First-principles data

trigonal AuAgYb2Sb2 (#156) (spin-restricted) was studied in r2SCAN meta-GGA, where its formation energy equals -0.84 eV per atom. Within r2SCAN meta-GGA, orthorhombic Lu2EuO4 (#62) is found to have an atomic volume of 13.8 Å^3/atom. Within r2SCAN meta-GGA, tetragonal Ga2Au2Ca (#139) is found to have a crystal density of 9.33 g cm⁻³, a cohesive energy of 3.50 eV per atom and a DOS at the Fermi level of 0.42 per eV per atom. Within r2SCAN meta-GGA, Tl3ScF6 (R-3c) is found to have an atomic volume of 20.1 Å^3/atom. Within PET-MAD, Reuss's bound at 300 K (on a structure that the potential relaxed and DFT didn't), rhombohedral CuLaO2 (#166) is found to have a K_R (300 K, MLIP) of 101 GPa. Measurements on CuLaO2 (delafossite, R-3m) find a bulk modulus of 154 GPa (powder, 298 K, 3rd-order Birch-Murnaghan fit, high-pressure XRD). tetragonal Co4Rb3O8 (#81) was studied in r²SCAN+U, where its atomic volume equals 17.2 Å^3/atom. tetragonal Sn4CdK2 (#121) was studied in r2SCAN meta-GGA, where its formation energy equals -0.10 eV per atom. tetragonal GaCoCr4Ge2 (#140) was studied in r2SCAN meta-GGA, where its calculated E_gap equals 0.00 eV. Within r²SCAN+rVV10, orthorhombic V2F7 (#74) is found to have a formation energy of -3.19 eV per atom. Within r2SCAN meta-GGA, tetragonal Ni3Ta (#139) (spin-restricted) is found to have an atomic volume of 12.0 Å^3/atom. Measurements on Ni3Ta (Pmmn) find a volume of 12.34 Å³/atom (diffraction). orthorhombic SbSBr (#62) was studied in optB86b-vdW, where its crystal density equals 4.86 g cm⁻³ and its energy relative to the most stable decomposition products equals -47 meV per atom. As measured, SbSBr (Pnma) has a density of 4.94 g/cm³ (298 K, X-ray). tetragonal HgMgLi2Sb2 (#115) was studied in HSE06 hybrid DFT, where its calculated minimum direct band gap equals 0.76 eV.